First-principles data

In the lab, AlP (zincblende, F-43m) shows a band gap of 2.45 eV (298 K, indirect). Calculations on AlP (#136) with HSE06 yield a calculated band-gap energy of 2.52 eV.
Calculations on LaYGa2Si2 (P-3m1) with PET-OMat-S (machine-learned potential) yield a softest optical mode frequency at q = 0 (negative if unstable) of 104.0 1/cm.
With r2SCAN, we obtain for BaSnF6 (#166) (+1% [11-20] uniaxial strain) a calculated band-gap energy of 6.11 eV.
When SiO2 (P3221) is measured, the band gap is 9.0 eV (quartz, approximate). With MS2, we obtain for quartz (SiO2) (#154) a calculated band-gap energy of 6.33 eV.
With OFR2, we obtain for HgScAu2Si2 (P-6m2) a formation energy per atom of -0.33 eV/atom.
With LDA, we obtain for ordered Zn0.5Cd0.5AlAsO (#4) an orientationally averaged effective hole mass (harmonic average) of 0.604 mₑ and a mixing enthalpy with respect to Pca21 ZnAlAsO and Pca21 CdAlAsO of -2.163 meV/atom.
In the lab, Nb2O5 (C2/c) shows a volume of 11.91 Å³/atom (diffraction). Calculations on Nb2O5 (#11) with rVV10 yield an atomic volume of 13.0 Å^3/atom.
With HSE06, we obtain for Cu5In (#12) (-3% isotropic strain within the (001) plane) a DOS within ~0.2 eV of E_F of 0.232 states/eV per atom, an E_strain of 17.79 meV/atom and an average in-plane stress (σ_xx + σ_yy)/2 (tensile > 0) of -7.651 GPa.
With OFR2, we obtain for In2Ga2N3As (#156) a formation energy per atom of -0.21 eV/atom.
Calculations on Ca2SiSe4 (#40) with LDA yield an orientationally averaged effective hole mass (harmonic average) of 1.060 mₑ.
With PET-OMat-S (machine-learned potential), we obtain for Pd4PtAg4 (I4/mmm) an atomic volume of 16.3 Å^3/atom.
With MACE-MPA-0 (machine-learned potential), we obtain for Cd2SnSiSb4 (I-42m) a formation energy per atom of 0.01 eV/atom.
Calculations on Nb5Au (#123) with LDA yield a DOS within ~0.2 eV of E_F of 1.025 states/eV per atom.
Calculations on HfAu2 (#191) with PET-OMat-S (machine-learned potential) yield a formation energy per atom of -0.47 eV/atom.
With PBEsol, we obtain for LaYSe2 (#123) a bulk modulus B of 82 GPa.
Calculations on Ru2ZnAl3 (#65) with PET-OMAD-S (machine-learned potential) yield an atomic volume of 13.4 Å^3/atom.
With PBEsol, we obtain for CsLuO2 (#194) an atomic volume of 17.3 Å^3/atom.
Calculations on ZnRh2In (#225) with SG4 (remark: without LO-TO splitting) yield an ω_max(Γ) of 213 1/cm.
Calculations on Sn7Ge4Si (#156) (+0.8% isotropic strain within the (0001) plane) with r2SCAN yield a DOS within ~0.4 eV of E_F of 0.092 states/eV per atom, an E_strain of 1.311 meV/atom and an average in-plane stress (σ_xx + σ_yy)/2 (tensile > 0) of 0.860 GPa.
With mTASK, we obtain for SrIn2I4 (C2/m) (remark: doubtful) a conduction-band effective mass of 2.04 mₑ.
Calculations on ordered Ga0.5Al0.5AsSb2 (#8) with PBEsol yield an atomic volume of 24.5 Å^3/atom.
Calculations on alpha-O (#12) (under 4.5 GPa pressure) with rVV10 yield a maximum atom-resolved spin moment of 0.646 Bohr magnetons.
Calculations on BaMg3O4 (#221) with rigid-ion Morse (force field) yield a shear modulus (VRH average) of 54.34 GPa, an aggregate Young's modulus Y (VRH) of 136.2 GPa, a highest phonon frequency at q = 0 for the cell used in the calculation of 707.9 1/cm, a ν_H of 0.253, a longitudinal wave speed c_L in a polycrystal of 6.204 km/s and a S-wave velocity of the polycrystalline material of 3.565 km/s.
With PET-MAD-S 1.6 (machine-learned potential), we obtain for ordered Ca2MgSb1.5As0.5 (#8) a softest optical mode frequency at q = 0 (negative if unstable) of 63.81 1/cm.